1. GeTe (F-43m): rev-vdW-DF2 energy of formation 0.22 eV per atom [lab value: GeTe (R3m): formation enthalpy = -49.6 kJ/mol (at 298 K)]
2. cubic dicopper oxide (Cu2O) (Pn-3m), [001] axis strained uniaxially by +1.5%: GW (G0W0@PBE) calculated smallest direct gap 1.264 eV [lab value: unstrained Cu2O (Pn-3m): band gap = 2.1 eV (direct)]
3. zinc(II) oxide (ZnO), +1% [0001] uniaxial strain, lateral dimensions fixed: GGA-PBE mean distance to the nearest neighbour 2.009 Å, shortest distance from Zn to its first shell of neighbours 2.009 Å, longest distance from Zn to its first shell of neighbours 2.019 Å
4. hexagonal Cu1 Li2 Nb1 O4 (P-6m2): GGA-PBE (remark: doubtful: it includes the strain energy of another functional's geometry) energy of formation -1.75 eV per atom
5. tetragonal Ba1 O9 Sr2 Ti3 (P4/mmm), [110] axis strained uniaxially by +1.5%: PET-OMat-S (machine-learned potential) energy relative to the unstrained cell 2.284 meV/atom, uniaxial stress, positive in tension 3.880 GPa
6. rock-salt ZrN (Fm-3m): TPSS density of states within about 0.2 eV of the Fermi level 0.332 states/eV per atom, mean Fermi velocity 10.24 10⁵ m/s
7. HfZr2TiO8 (P2), at 3 GPa: GGA-PBE (remark: doubtful) hole mass (harmonic mean over directions) 2.778 m_e
8. trigonal Cu1 Pd1 Sn2 (P-3m1): GGA-PBEsol density of states within about 0.2 eV of the Fermi level 0.333 states/eV per atom, mean Fermi velocity 10.23 10⁵ m/s
9. tetragonal PbTiO3 (P4mm), +1% biaxial strain in the (001) plane: PET-OMat-S (machine-learned potential) (remark: doubtful: it relaxed to a cell whose proportions differ from the given one's by over 8%) energy relative to the unstrained cell 1.399 meV/atom, mean in-plane stress, positive in tension 1.632 GPa
10. monoclinic Pb2 Se1 Sn1 Te2 (Cm), -2.25% (100) biaxial strain: MACE-MPA-0 (machine-learned potential) volume 32.3 Å³ per atom
11. wurtzite magnesium selenide (P63mc), sheared by +5.4% between the [0001] and [11-20] axes: LDA hole mass (harmonic mean over directions) 0.451 m_e
12. monoclinic Ag3 Cu1 Ni2 Sn2 (Pm): GGA-PBEsol energy of formation 0.00 eV per atom
13. Cu3Al5 (Pm), -3.6% biaxial strain in the (001) plane, other dimensions held: EAM (force field) energy relative to the unstrained cell 48.02 meV/atom, mean in-plane stress, positive in tension -17.19 GPa
14. monoclinic O8 Ta1 Ti1 Zr2 (C2/m): GGA-PBE net moment 0.08 μB per atom
15. TaMo3S8 (P-6m2): PBE+D3(BJ) energy of formation -1.05 eV per atom
16. trigonal Hg1 I6 Pb2 (P3m1): LDA volume 37.4 Å³ per atom
17. orthorhombic Br2 H1 K1 Mg1 (Pmmm): LDA (remark: without LO-TO splitting) top optical phonon 1342 cm⁻¹
18. rhombohedral Au4 Li1 (R-3m), -0.5% (0001) biaxial strain: r²SCAN density of states within about 0.2 eV of the Fermi level 0.264 states/eV per atom
19. tetragonal Ag3 Ni1 (P4/mmm): EAM (force field) volume 15.9 Å³ per atom
20. monoclinic Ag1 Al1 Cu2 (P2/m): SevenNet-l3i5 (machine-learned potential) (remark: without LO-TO splitting) top optical phonon 255 cm⁻¹
21. Zr2Nb3CN4 (Immm), on the lattice of Ti2Nb3CN4: GGA-PBEsol mean distance to the nearest neighbour 2.144 Å, mean distance from the Zr site to its 6 nearest neighbours 2.173 Å
22. cubic H3 K1 V1 (Pm-3m): r²SCAN (remark: doubtful: it includes the strain energy of another functional's geometry) energy of formation -0.27 eV per atom
23. trigonal In2 N4 Sc1 Y1 (P3m1), +1.5% (11-20) biaxial strain: r²SCAN calculated band gap 1.13 eV
24. orthorhombic Al3 Cu2 Ir1 (Fmm2): GGA-PBEsol density of states within about 0.2 eV of the Fermi level 0.329 states/eV per atom
25. hexagonal Ge1 Pd2 (P63/mmc), under an applied pressure of 4.5 GPa: MACE-MPA-0 (machine-learned potential) volume 14.9 Å³ per atom
26. monoclinic Cl8 Hf1 Zr1 (P2), -1.5% (001) biaxial strain: PBE+D3(BJ) energy relative to the unstrained cell 1.849 meV/atom, mean in-plane stress, positive in tension -0.584 GPa
27. cubic yttrium monophosphide (YP) (Fm-3m): GGA-PBEsol bulk modulus 92 GPa
28. orthorhombic Ba1 O6 Sr1 Zr2 (Amm2): LDA volume 14.0 Å³ per atom
29. NiAs-type chromium monoantimonide, under an applied pressure of 10 GPa: LDA volume 17.1 Å³ per atom [lab value: CrSb (P63/mmc) at ambient pressure: volume = 19.88 Å³/atom (diffraction)]
30. chalcopyrite zinc tin antimonide: r²SCAN (remark: without LO-TO splitting) top optical phonon 200 cm⁻¹
31. VAsBr (Cmmm), at 4 GPa: GGA-PBE density of states within about 0.4 eV of the Fermi level 0.578 states/eV per atom, largest spin moment on one atom 1.550 μB
32. cubic cobalt metal (Co) (Fm-3m): LDA (VWN) density of states within about 0.2 eV of the Fermi level 1.162 states/eV per atom, mean Fermi velocity 3.688 10⁵ m/s, spin polarisation near the Fermi level -71.60 %, largest spin moment on one atom 1.642 μB [lab value: Co (cubic close-packed (fcc), nanocrystalline, Fm-3m): ordered moment = 1.8 μB (film, 21.6 nm, for Co, 300 K, SQUID magnetometry)]